First-principles data

## Si₃Sn₂ (Imm2, #44), at p = 6 GPa
HSE06 hybrid DFT results
calculated VBM–CBM gap: 0.00 eV

## Al₃Ga₂P₃Sb₂ (R3m, #160)
HSE06 hybrid DFT results
calculated VBM–CBM gap: 0.50 eV

## Cd₇MgSSe₇ (P3m1, #156), -1.5% biaxial (0001) strain at constant perpendicular cell length
DD-PBE0 results
calculated VBM–CBM gap: 1.84 eV

## PbCdSnS3 (P3m1)
HSE06 hybrid DFT results
calculated VBM–CBM gap: 0.84 eV

## Mg2HgZn2O5 (R3m)
HSEsol+SOC results
calculated VBM–CBM gap: 1.22 eV

## C₆HfNb₃Ta₂ (P4/mmm, #123)
HSE06 hybrid DFT results
calculated VBM–CBM gap: 0.00 eV

## Ta₂Ti₃W (Amm2, #38), same cell size and shape as Ta₂WMo₃
LAK results
calculated VBM–CBM gap: 0.00 eV

## PtS₂SnTe₂ (P2/m, #10), -2.4% [100] uniaxial strain
r2SCAN+D3(BJ) results
calculated VBM–CBM gap: 0.16 eV

## F₃Na₂Rb (Immm, #71)
DFT-LDA results
calculated VBM–CBM gap: 5.64 eV

## 33R-carborundum, +3% biaxial (0001) strain at constant perpendicular cell length
DD-RSH-CAM results
remark: doubtful: the result may have an error that comes from the set-up or the analysis
calculated VBM–CBM gap: 3.90 eV
experiment: unstrained SiC (33R, R3m): band gap 3.0 eV

## BS (P-3m1), on the lattice of BSe
DFT-LDA results
calculated VBM–CBM gap: 1.59 eV
experiment: unstrained BS (rhombohedral layered r-BS, R-3m): band gap 3.1 eV (powder, 300 K, UV-visible absorption spectroscopy)

## BrCl₂In (C2/m, #12), [010]–[001] shear strain: +3%
r2SCAN+D3(BJ) results
calculated VBM–CBM gap: 3.62 eV

## AgAuZr₂ (Cmmm, #65), same cell size and shape as Zr₂AuZn
HSE06 hybrid DFT results
calculated VBM–CBM gap: 0.00 eV

## Sn2Mg2S3Se (Pmm2)
HISS+SOC results
calculated VBM–CBM gap: 0.82 eV

## alpha-cristobalite germanium(IV) oxide (P4₁2₁2, #92), -1% (100) biaxial strain
HSE06 hybrid DFT results
calculated VBM–CBM gap: 5.46 eV
experiment: unstrained GeO2 (amorphous): optical gap 5.63 eV

## Cu3Ni (I4/mmm), on the lattice of Cu3Al
r2SCAN-L results
calculated VBM–CBM gap: 0.00 eV
experiment: unstrained Cu0.75Ni0.25 (alloy, Fm-3m): band gap 0 eV (metallic, no gap)